Simulation summary

- tetragonal Zr2N2S (space group I4/mmm): SG4 (remark: without LO-TO splitting) highest zone-center phonon frequency 625 cm-1
- tetragonal Mn3Si4 (space group I4/mmm): PET-OMat-S (machine-learned potential) (remark: without LO-TO splitting) highest zone-center phonon frequency 481 cm-1
- rhombohedral barium titanate, under 5 GPa: DFT-r2SCAN (remark: without LO-TO splitting) highest zone-center phonon frequency 511 cm-1; vs experiment: BaTiO3 (R3m) at ambient pressure: highest zone-centre phonon 522 cm⁻¹ (single crystal, Raman scattering)
- orthorhombic ordered In0.75Ga0.25Sb0.25As0.75 (space group Amm2): DFT (LDA) (remark: without LO-TO splitting) highest zone-center phonon frequency 237 cm-1
- cubic Au2HfMg (space group Fm-3m): SevenNet-0 (machine-learned potential) (remark: without LO-TO splitting) highest zone-center phonon frequency 195 cm-1
- Bi4S4I3Cl (space group Cm), on the lattice of Bi4Se4I3Cl: PET-OMat-S+D3(BJ) (machine-learned potential) (remark: without LO-TO splitting) highest zone-center phonon frequency 237 cm-1
- orthorhombic GaZnLa2 (space group Pmm2): DFT-HSE06 (remark: without LO-TO splitting) highest zone-center phonon frequency 154 cm-1
- beta-Sn (space group I41/amd): GFN1-xTB (tight binding) (remark: without LO-TO splitting) highest zone-center phonon frequency 207 cm-1; vs experiment: highest zone-centre phonon 132.5 cm⁻¹ (β-Sn, Γ5 mode, neutron scattering)
- tetragonal CdBeSi2As4 (space group I-4), -0.75% [001] uniaxial strain: DFT-r2SCAN (remark: without LO-TO splitting) highest zone-center phonon frequency 472 cm-1
- TiRhAg (space group C2/c): DFT-r2SCAN (remark: without LO-TO splitting) highest zone-center phonon frequency 247 cm-1
- trigonal SnHf2S4Se2 (space group P-3m1), applied [0001]–[1-100] shear of +3.6%: rVV10 (remark: without LO-TO splitting) highest zone-center phonon frequency 308 cm-1
- rhombohedral NaClF6 (space group R-3): PET-MAD-S 1.6 (machine-learned potential) (remark: without LO-TO splitting) highest zone-center phonon frequency 573 cm-1